Simulation summary

PET-OMat-S (machine-learned potential) gives Zr2GeSiO8 [P-4m2] (+3% biaxial strain in the (100) plane) a volume of 25.4 Å³/atom. PET-OMat-S (machine-learned potential) gives Sn2Gd2O7 [Fd-3m] a volume of 13.5 Å³/atom. DFT-PBEsol gives MgZn3O4 [R3m] (+2% uniaxial strain along [1-100]) a volume of 11.9 Å³/atom. DFT-PBEsol gives Ti4Si3C [Fmmm] a volume of 13.4 Å³/atom. DFT-PBEsol gives LuScTaNbO8 [P2] (+4.5% biaxial strain in the (010) plane) a volume of 12.5 Å³/atom. PET-OMAD-S (machine-learned potential) predicts that monoclinic SnK2Br6 has a volume of 32.6 Å³/atom. DFT-PBEsol predicts that YInN2 [P4/mmm] has a volume of 13.6 Å³/atom. DFT-PBE gives wurtzite SiGe a volume of 22.1 Å³/atom. DFT-r2SCAN gives L12 PdNi3 (no spin) a volume of 11.6 Å³/atom. DFT (LDA) gives TiPbO3 [P4mm] (+1.2% biaxial strain in the (100) plane) a volume of 12.2 Å³/atom. In experiments on unstrained TiPbO3 (P4mm), the volume is 12.62 Å³/atom (298 K, diffraction). Stillinger-Weber (force field) gives Cd2STe [R3m] (+1% uniaxial strain along [1-100]) a volume of 29.3 Å³/atom. DFT-PBE predicts that Fe6TeSe5 [R3] (at 4 GPa) has a volume of 16.7 Å³/atom. DFT-PBEsol predicts that GeSb2Se2Te2 [R-3m] (+1.5% biaxial strain in the (0001) plane) has a volume of 26.7 Å³/atom. DFT-PBEsol predicts that M'-TaYO4 (-1.5% biaxial strain in the (001) plane) has a volume of 11.9 Å³/atom. Experimentally, unstrained TaYO4 (P2/c) has a volume of 12.21 Å³/atom (diffraction). MACE-MPA-0 (machine-learned potential) predicts that InCuOS [Pmm2] has a volume of 17.8 Å³/atom. DFT-PBEsol predicts that σ-Ni2P2O7 [P21/c] (remark: not the ground state) has a volume of 10.2 Å³/atom. In the lab, it shows a volume of 10.42 Å³/atom (diffraction).